Calculated properties

Compound, Space group, Case, Functional, Remark, Result, experiment
yttrium fluoroselenide, #186, -, PBEsol+D3(BJ), -, volume per atom 19.8 A^3/atom, YSeF (Pnma): volume = 21.28 Å³/atom (diffraction)
HfCu4Al, F-43m, -, r2SCAN meta-GGA, -, volume per atom 13.6 A^3/atom, -
CuAgSiSe₃, #4, -, DFT (PBEsol), -, formation energy from the elements -0.24 eV/atom, -
TiV₂Sb, #131, -, SevenNet-0 (machine-learned potential), -, elastic modulus C44 39.59 GPa; VRH Poisson's ratio 0.350; polycrystalline P-wave velocity 5.534 km s⁻¹; isotropic aggregate VS 2.656 km s⁻¹; Debye temperature derived from elastic moduli 355.8 K, -
Cu₂Zn₃, #166, -, MS-B86bl, -, volume per atom 12.8 A^3/atom, -
Sc₂SnGeO₇, #8, -, AM05, doubtful: it includes the strain energy of another functional's geometry, mixing energy relative to Sc₂Ge₂O₇ and Sc₂Sn₂O₇ in the C2/m structure -1.335 meV per atom, -
Fe₄Ir, #87, uniaxial strain ∥ [110]: +3%, DFT (PBEsol), -, volume per atom 11.9 A^3/atom, -
RbK₂ReO₄, #82, "biaxial ε∥ = +0.8%, (001) plane", DFT (PBEsol), -, volume per atom 19.3 A^3/atom, -
SiPt, Pm-3m, -, rev-vdW-DF2, -, volume per atom 14.5 A^3/atom, SiPt (Pnma): volume = 14.95 Å³/atom (diffraction)
Ba₂Sc₂Si₂O, #139, -, r2SCAN meta-GGA, -, calculated band gap Eg 0.00 eV, -
MoRu, #221, -, optB86b-vdW+SOC, -, magnetization M 0.21 μB per atom, -
potassium aurate, #63, "biaxial ε∥ = -1.5%, (001) plane", optPBE-vdW, -, ΔE vs. the undeformed cell 2.333 meV per atom; average in-plane stress (σxx + σyy)/2 (tensile > 0) -1.075 GPa, -